HfCoNiSi3 in R3m, +0.5% biaxial strain in the (0001) plane / DFT (r2SCAN) (remark: without LO-TO splitting) / highest zone-center phonon: 343 cm⁻¹
Cu5SnSi in P4/mmm / DFT-PBEsol (remark: without LO-TO splitting) / highest zone-center phonon: 362 cm⁻¹
NiPd3Co4 in No. 21 / DFT-PBEsol (remark: without LO-TO splitting) / highest zone-center phonon: 269 cm⁻¹
In2AlP2As in No. 119 / PET-OMat-S (machine-learned potential) (remark: without LO-TO splitting) / highest zone-center phonon: 386 cm⁻¹
CsZn4BiAs2 in No. 123, +2% uniaxial strain along [001] / DFT (LDA) (remark: without LO-TO splitting) / highest zone-center phonon: 217 cm⁻¹
Ag2GeMoN4 in I-4, on the lattice of Na2GeMoN4 / MACE-MPA-0 (machine-learned potential) (remark: without LO-TO splitting) / highest zone-center phonon: 708 cm⁻¹
SnZrCl6 in No. 148, on the lattice of SnZrBr6 / hybrid DFT (HSE06) (remark: without LO-TO splitting) / highest zone-center phonon: 323 cm⁻¹
tetragonal SrCuO2, +1.6% biaxial strain in the (001) plane, other dimensions held / DFT (r2SCAN) (remark: without LO-TO splitting) / highest zone-center phonon: 459 cm⁻¹; vs experimental value: unstrained SrCuO2 (Cmcm): highest zone-centre phonon 580 cm⁻¹ (single crystal, polarized far-infrared reflectivity fit)
MoPdGe in P-62m / DFT-PBEsol (remark: without LO-TO splitting) / highest zone-center phonon: 288 cm⁻¹
MgScPt in No. 107, on the lattice of MgScNi / optPBE-vdW (remark: without LO-TO splitting) / highest zone-center phonon: 306 cm⁻¹
Cu2CdPbS2Te2 in No. 42, at 2 GPa / MACE-MPA-0 (machine-learned potential) (remark: without LO-TO splitting) / highest zone-center phonon: 271 cm⁻¹
Y2ZnAlC in No. 123 / DFT-PBEsol (remark: without LO-TO splitting) / highest zone-center phonon: 835 cm⁻¹
Rb2LaBiTe4 in No. 10, on the lattice of Cs2LaBiTe4 / DFT-PBEsol (remark: without LO-TO splitting) / highest zone-center phonon: 135 cm⁻¹
InYO2 in No. 194, on the lattice of InBiO2 / hybrid DFT (HSE06) (remark: without LO-TO splitting) / highest zone-center phonon: 509 cm⁻¹
Ge5Si2C in No. 156 / SevenNet-0 (machine-learned potential) (remark: without LO-TO splitting) / highest zone-center phonon: 676 cm⁻¹
1:2 ordered perovskite barium calcium tantalate / hybrid DFT (HSE06) (remark: without LO-TO splitting) / highest zone-center phonon: 839 cm⁻¹
NaAgTe in No. 216 / DFT-PBEsol (remark: without LO-TO splitting) / highest zone-center phonon: 189 cm⁻¹
LiCo2Si in No. 225 / WC (remark: without LO-TO splitting) / highest zone-center phonon: 551 cm⁻¹
zirconium disulphide (ZrS2) in No. 166 / rVV10 (remark: without LO-TO splitting) / highest zone-center phonon: 332 cm⁻¹; vs experimental value: ZrS2 (P-3m1): highest zone-centre phonon 335 cm⁻¹ (Raman at room temperature)
Hg4CdSeTe4 in No. 160, +1.2% shear strain between [11-20] and [0001] / DFT (r2SCAN) (remark: without LO-TO splitting) / highest zone-center phonon: 159 cm⁻¹
Cu3Au-type CrPt3, +0.75% biaxial strain in the (001) plane / hybrid DFT (HSE06) (remark: without LO-TO splitting) / highest zone-center phonon: 198 cm⁻¹
graphite (carbon) in No. 194, +2% uniaxial strain along [1-100] / DFT (LDA) (remark: doubtful; without LO-TO splitting) / highest zone-center phonon: 1589 cm⁻¹; vs experimental value: unstrained C (hexagonal graphite, P63/mmc): highest zone-centre phonon 1588 cm⁻¹ (infrared spectroscopy)
Pb4SnSTe4 in R-3m / DFT-PBEsol (remark: without LO-TO splitting) / highest zone-center phonon: 182 cm⁻¹
Mo2IrSi3 in No. 123, +1% biaxial strain in the (110) plane / hybrid DFT (HSE06) (remark: without LO-TO splitting) / highest zone-center phonon: 375 cm⁻¹